Calculated properties

Calculations on YSe2 (space group C2/m) (on the lattice of ScSe2) with DFT (PBEsol) yield an average DOS within approximately ±0.2 eV of the Fermi level of 0.365 states/eV per atom.

With CHGNet 0.3.0 (machine-learned potential), we obtain for V<sub>2</sub>MoO<sub>6</sub> (space group No. 162) (+1.2% isotropic strain within the (0001) plane) a V/N of 11 Å³/atom.

With PET-OMat-S (machine-learned potential), we obtain for CuSnSiP<sub>3</sub> (space group No. 8) a bulk modulus B<sub>0</sub> of 74 GPa.

Calculations on Ba<sub>2</sub>Cu<sub>2</sub>Cd<sub>2</sub>Te<sub>5</sub> (space group No. 1) with r²SCAN+rVV10+SOC yield a computed E<sub>g</sub>^dir of 1.111 eV.

With rev-vdW-DF2, we obtain for OF2 (space group Pnma) (at 6 GPa) an average electron effective mass of 1.62 mₑ.

With MGGAC, we obtain for Li<sub>3</sub>CeSb<sub>2</sub> (space group No. 164) ([11-20], [1-100] shear strain component = +3.6%) a computed E<sub>gap</sub> of 0.5 eV.

With BLYP, we obtain for Zn<sub>3</sub>SSe<sub>2</sub> (space group No. 156) a computed E<sub>g</sub>^dir of 1.357 eV.

With r²SCAN+D3(BJ), we obtain for C<sub>10</sub>H<sub>20</sub>MgO<sub>12</sub> (space group No. 2) an a-axis length of 5.335 angstrom, a b-axis lattice constant of 6.368 angstrom, a lattice constant c of 11.40 angstrom, a D<sub>calc</sub> of 1.652 g/cm³, a nearest-neighbor distance averaged over all atoms of 1.114 angstrom and a shortest H nearest-neighbour distance of 0.971 angstrom. Experiment gives it a = 5.568, b = 6.366, c = 11.62 Å (296 K, X-ray diffraction, on the paper's own axes).